crystal, space group, system, theory, remark, result, observed
CaZnP, C2/m, +3% uniaxial strain along [010], GW (G₀W₀@r2SCAN), -, calculated electronic band gap 1.12 eV, -
Al2Ru7, "P-3m1, trigonal", -, hybrid DFT (HSE06), -, magnetic moment 0.30 μB per atom, -
InGa3NAs3, Pm, +1% biaxial strain in the (010) plane, DFT (r2SCAN), without LO-TO splitting, top zone-centre optical mode 535 cm⁻¹, -
GaInSSe, "C2/m, monoclinic", -, evGW0@PBEsol, -, calculated lowest direct band-gap energy E_dir 2.360 eV, -
CuO3Sr2, "Immm, orthorhombic", -, DFT (r2SCAN), -, a 3.510 Å; unit cell dimension b 3.929 Å; lattice parameter c 12.59 Å; mass density 5.486 g/cm³; ⟨d_NN⟩ 2.133 Å; mean Cu–neighbor distance (4 nearest neighbors) 1.952 Å, "a = 12.709, b = 3.914, c = 3.499 Å (orthorhombic, linear Cu-O chains, powder X-ray diffraction, on the paper's own axes)"
ordered CaS0.2Se0.8, "Immm, orthorhombic", -, PET-OMat-S (machine-learned potential), -, "lowest zone-center optical phonon frequency (negative if imaginary) 78.64 cm⁻¹; average lattice thermal conductivity at 300 K 7.609 W/(m·K); mean phonon thermal conductivity κ_ph at 300 K, excluding phonon-isotope scattering 7.935 W/(m·K)", -
Se2TlY, "P6_3/mmc, hexagonal", -, DFT (r2SCAN), -, hole effective mass (harmonic mean over directions) 0.294 mₑ, -
Li2MnSe4Sn, "I-4, tetragonal", -, hybrid DFT (HSE06), -, a 5.969 Å; lattice parameter c 11.55 Å; mass density 4.061 g/cm³; ⟨d_NN⟩ 2.548 Å; minimum first-shell coordination distance d_min of Mn 2.558 Å; maximum first-shell bond length around manganese 2.558 Å, Li2MnSe4Sn (orthorhombic): density 4.126 g/cm³ (calculated from X-ray cell)
W3MoAl2C2, P3m1, -, hybrid DFT (HSE06), -, DOS within ~0.2 eV of E_F 0.401 states/eV per atom, -
9R Cu, -, -, DFT-PBEsol, without LO-TO splitting, top zone-centre optical mode 235 cm⁻¹, -
BaBiO3, "R3, rhombohedral", -, hybrid DFT (HSE06), -, enthalpy of formation -1.71 eV atom⁻¹, -
NbOClBr2, C2, -, rVV10, -, cell volume per atom 25.1 A^3/atom, -